First-principles data

[MGGAC] AuMgBa2, film with its surfaces parallel to the (110) planes, slab thickness of about 8 Å, indexed in the ordered cell, Au atoms nearest the surface replaced with Cu: DOS near E_F (about ±0.2 eV) = 1.041 states/eV per atom
[GGA-PBEsol] GaRh (P213, No. 198): V/N = 13.9 Å3/atom [measured: GaRh (Pm-3m): volume = 13.55 Å³/atom (diffraction)]